First-principles data

W₂CrCo₃Ga₂ (Pn3̄m) / GGA-PBE / a: 5.906 Å
Ga6P5As (P3m1), -1% biaxial strain in the (0001) plane / GGA-PBE / a: 3.873 Å / c lattice constant: 19.41 Å / ρ_calc: 4.269 g/cm³ / mean distance to the closest neighbouring atom: 2.382 Å / shortest As–X distance (X in the first shell): 2.418 Å / longest As–X distance (X = first-shell neighbor): 2.483 Å
VPtSe₄ (C2/m), (100)-plane biaxial strain: -1.6% / PBE+D3(BJ) / a: 12.51 Å / cell length b: 3.498 Å / c lattice constant: 6.198 Å / ρ_calc: 7.901 g/cm³ / mean distance to the closest neighbouring atom: 2.500 Å / shortest V–X distance (X in the first shell): 2.495 Å
β-molybdenum(IV) telluride / PBE+D3(BJ) / a: 6.337 Å / cell length b: 3.468 Å / c lattice constant: 13.27 Å / ρ_calc: 8.020 g/cm³ / mean distance to the closest neighbouring atom: 2.729 Å / angle β between the conventional lattice vectors a and c: 94.10 ° [experiment: a = 6.32, b = 3.469, c = 13.86 Å (1T' monoclinic, single crystal, 300 K, single-crystal X-ray diffraction, on the paper's own axes), density = 7.67 g/cm³ (β, monoclinic)]
Hf6NiSb2 (P-62m), +1% biaxial strain in the (0001) plane / GGA-PBEsol / a: 7.699 Å / c lattice constant: 3.541 Å / ρ_calc: 12.55 g/cm³ / mean distance to the closest neighbouring atom: 2.778 Å / shortest Ni–X distance (X in the first shell): 2.563 Å / longest Ni–X distance (X = first-shell neighbor): 2.563 Å [experiment: unstrained Hf6NiSb2 (P-62m): a = 7.656, c = 3.621 Å (single crystal, single-crystal X-ray diffraction)]
TiSi₆C₇ (R3m), +1.5% uniaxial strain parallel to [0001] / GGA-PBEsol / a: 3.098 Å / c lattice constant: 54.64 Å / ρ_calc: 3.295 g/cm³ / mean distance to the closest neighbouring atom: 1.903 Å / shortest C–X distance (X in the first shell): 1.891 Å / longest C–X distance (X = first-shell neighbor): 2.084 Å
CsP₄F₁₃ (I4̄) / GGA-PBEsol (remark: doubtful) / a: 9.744 Å / c lattice constant: 6.799 Å
CoNi₄Cu₅ (P6̄m2), (0001)-plane biaxial strain: -2.25% / GGA-PBEsol (remark: doubtful) / a: 2.403 Å / c lattice constant: 20.79 Å / ρ_calc: 9.770 g/cm³ / mean distance to the closest neighbouring atom: 2.403 Å / shortest Co–X distance (X in the first shell): 2.403 Å / longest Co–X distance (X = first-shell neighbor): 2.502 Å
W₃VS₈ (Pmm2) / PBE+D3(BJ) / a: 3.152 Å / cell length b: 11.92 Å / c lattice constant: 5.464 Å / ρ_calc: 6.950 g/cm³ / mean distance to the closest neighbouring atom: 2.381 Å / shortest V–X distance (X in the first shell): 2.342 Å
NbTi3O8 (C2/m) / GGA-PBE / a: 9.413 Å / cell length b: 5.985 Å / c lattice constant: 4.706 Å / ρ_calc: 4.566 g/cm³ / mean distance to the closest neighbouring atom: 1.985 Å / angle β between the conventional lattice vectors a and c: 90.49 °
indium oxide bromide (InOBr) (Pmmn), +1.5% uniaxial strain parallel to [010] / PBE+D3(BJ) / a: 3.644 Å / cell length b: 4.159 Å / c lattice constant: 8.646 Å / ρ_calc: 5.342 g/cm³ / mean distance to the closest neighbouring atom: 2.347 Å / shortest In–X distance (X in the first shell): 2.179 Å [experiment: InOBr (Pmmn): a = 3.611 Å (quoted from ICSD 24059, on the paper's own axes)]
GdFe₄C (P6/mmm) / PBE+U / a: 5.097 Å / c lattice constant: 6.787 Å
VOCl (Pmmn) / r2SCAN+D3(BJ) / a: 3.320 Å / cell length b: 3.739 Å / c lattice constant: 7.889 Å / ρ_calc: 3.472 g/cm³ / mean distance to the closest neighbouring atom: 2.094 Å / shortest V–X distance (X in the first shell): 1.957 Å [experiment: a = 3.77, b = 3.297, c = 7.907 Å (orthorhombic Pmmn, paramagnetic, 150 K, neutron powder diffraction, on the paper's own axes), density = 3340 kg/m³, or 3.34 g/cm³ (298 K)]
SnSi₄C₅ (R3m), +1.6% uniaxial strain parallel to [0001] / GGA-PBE / a: 3.187 Å / c lattice constant: 40.07 Å / ρ_calc: 4.114 g/cm³ / mean distance to the closest neighbouring atom: 1.929 Å / shortest Si–X distance (X in the first shell): 1.875 Å / longest Si–X distance (X = first-shell neighbor): 1.947 Å
zirconium sulfocarbide MAX phase, (112̄0)-plane biaxial strain: -1.2% / r²SCAN / a: 3.403 Å / c lattice constant: 12.06 Å / ρ_calc: 6.157 g/cm³ / mean distance to the closest neighbouring atom: 2.395 Å / shortest C–X distance (X in the first shell): 2.303 Å / longest C–X distance (X = first-shell neighbor): 2.325 Å [experiment: unstrained Zr2CS (MAX phase, P63/mmc): a = 3.4, c = 12.13 Å; unstrained Zr2CS (P63/mmc): density = 6.2 g/cm³ (theoretical density from lattice parameters)]
PtNi₄CuAl₆ (Pm) / GGA-PBEsol / a: 6.518 Å / cell length b: 2.921 Å / c lattice constant: 8.230 Å / ρ_calc: 7.337 g/cm³ / mean distance to the closest neighbouring atom: 2.488 Å / angle β between the conventional lattice vectors a and c: 108.8 °